DFT results

In the lab, unstrained CsPbBr3 (Pm-3m) shows a volume of 40.45 Å³/atom (diffraction). With LDA, we obtain for cubic CsPbBr3 (+0.5% uniaxial deformation along [110]) a cell volume per atom of 38.8 Å³/atom.

With LDA, we obtain for Li2SrCaMg2Si2N6 [C2] a computed energy band gap of 2.93 eV.

Calculations on Ge6H18F2N2Pd [C2/m] with HSE06 yield a computed Eg (direct) of 4.068 eV.

Calculations on ZrPtSe2Te2 [P-3m1] with rev-vdW-DF2 yield a cell volume per atom of 24.8 Å³/atom.